DFT results

1. tetragonal CoPt2Ni5 (space group I4/mmm), under uniaxial strain of +1.5% in the [001] direction, other dimensions fixed: OFR2 total magnetic moment per atom 0.7 μ_B/atom
2. tetragonal V5Te4 (space group I4/m), at p = 6 GPa: PBEsol total magnetic moment per atom 0.0 μ_B/atom
3. MnOsSi2 (space group P21): LDA total magnetic moment per atom 0.1 μ_B/atom
4. trigonal KFeO6Br (space group P312), at p = 5 GPa: HSE06 total magnetic moment per atom 0.2 μ_B/atom
5. orthorhombic Co3Pt2PdNi2 (space group Pmmm), ε_[001] = -1.2%, uniaxial: r2SCAN total magnetic moment per atom 1.1 μ_B/atom
6. triclinic C10H22MnN4O16P4 (space group P-1), at p = 5 GPa: mBJ total magnetic moment per atom 0.1 μ_B/atom
7. orthorhombic TiMnFePt (space group Pmmm), ε_[001] = +2.4%, uniaxial: MVS (remark: doubtful) total magnetic moment per atom 1.2 μ_B/atom
8. trigonal Rh5Ni (space group P-3m1): rVV10 total magnetic moment per atom 0.1 μ_B/atom
9. L12 Ni3In, +1.5% [001]/[110] shear strain: PBEsol total magnetic moment per atom 0.2 μ_B/atom
10. orthorhombic SrPdFeAs2 (space group F222), ε_[001] = +2.4%, uniaxial: LDA total magnetic moment per atom 0.0 μ_B/atom
11. MnAl (space group Pm-3m): r²SCAN+SOC total magnetic moment per atom 1.6 μ_B/atom
12. triclinic C20H16Br4FeS8Se8 (space group P-1), ε_[010] = -1%, uniaxial: rVV10 total magnetic moment per atom 0.1 μ_B/atom
13. monoclinic vanadium(IV) oxide (space group P2_1/c): revTPSS total magnetic moment per atom 0.3 μ_B/atom
14. tetragonal Co15AgSn4 (space group P4/mmm): HISS total magnetic moment per atom 1.4 μ_B/atom
15. orthorhombic Na2MnS2 (space group Ibam), cell parameters taken from Na2CoS2: r2SCAN total magnetic moment per atom 1.0 μ_B/atom
16. cubic Cr4AgCdSe8 (space group F-43m): LDA total magnetic moment per atom 0.8 μ_B/atom
17. monoclinic Li4CrFe3O8 (space group P2/m), (001) plane strained biaxially by -2.4%, remaining dimensions unchanged: r2SCAN total magnetic moment per atom 1.1 μ_B/atom
18. tetragonal Mn2FeSn (space group P4/mmm): PBEsol+SOC total magnetic moment per atom 1.5 μ_B/atom; vs measured: Mn2FeSn (alloy, P63/mmc): saturation moment per atom 1.045 μB (5 K, neutron powder diffraction)
19. BiFe2F9 (space group P321): HSE06 (remark: not the ground state) total magnetic moment per atom 0.8 μ_B/atom
20. orthorhombic Co2AgCu (space group Pmma): r2SCAN total magnetic moment per atom 0.9 μ_B/atom
21. monoclinic Co4Ni3Pd (space group P2/m): OFR2 total magnetic moment per atom 1.2 μ_B/atom
22. orthorhombic CoPtAgCu (space group Pmm2): r2SCAN total magnetic moment per atom 0.6 μ_B/atom
23. trigonal V3S2Se4 (space group P3m1): r²SCAN+D3(BJ) total magnetic moment per atom 0.3 μ_B/atom
24. Zr4Ir2Co (space group R-3m), at 4 GPa: optPBE-vdW total magnetic moment per atom 0.1 μ_B/atom
25. PdF2-type cobaltous fluoride, parallel spin configuration: HSE06 total magnetic moment per atom 1.0 μ_B/atom
26. trigonal MnFe2Co4Pt2 (space group P3m1): HSE06 (remark: doubtful: the cells may be in different spin or electronic states, so their differences needn't come from the stated change) total magnetic moment per atom 2.0 μ_B/atom
27. CdSr2MnO5 (space group Immm): LDA (remark: not the ground state) total magnetic moment per atom 0.3 μ_B/atom
28. tetragonal Pr2Zr2O5S2 (space group I4/mmm): HSE12 total magnetic moment per atom 0.4 μ_B/atom
29. cubic Nb2MoNi (space group Fm-3m), cell parameters taken from Nb2MoRu: HSE06 (remark: doubtful: the cells may be in different spin or electronic states, so their differences needn't come from the stated change) total magnetic moment per atom 0.5 μ_B/atom
30. tetragonal CrRhPtPd (space group P4mm), (100) plane strained biaxially by +3%, remaining dimensions unchanged: HSE06 total magnetic moment per atom 0.0 μ_B/atom
31. hexagonal MoMnCu6 (space group P-6m2): PBEsol (remark: not the ground state) total magnetic moment per atom 0.5 μ_B/atom
32. tetragonal MnFe3Ga4 (space group P4/mmm): r2SCAN total magnetic moment per atom 1.1 μ_B/atom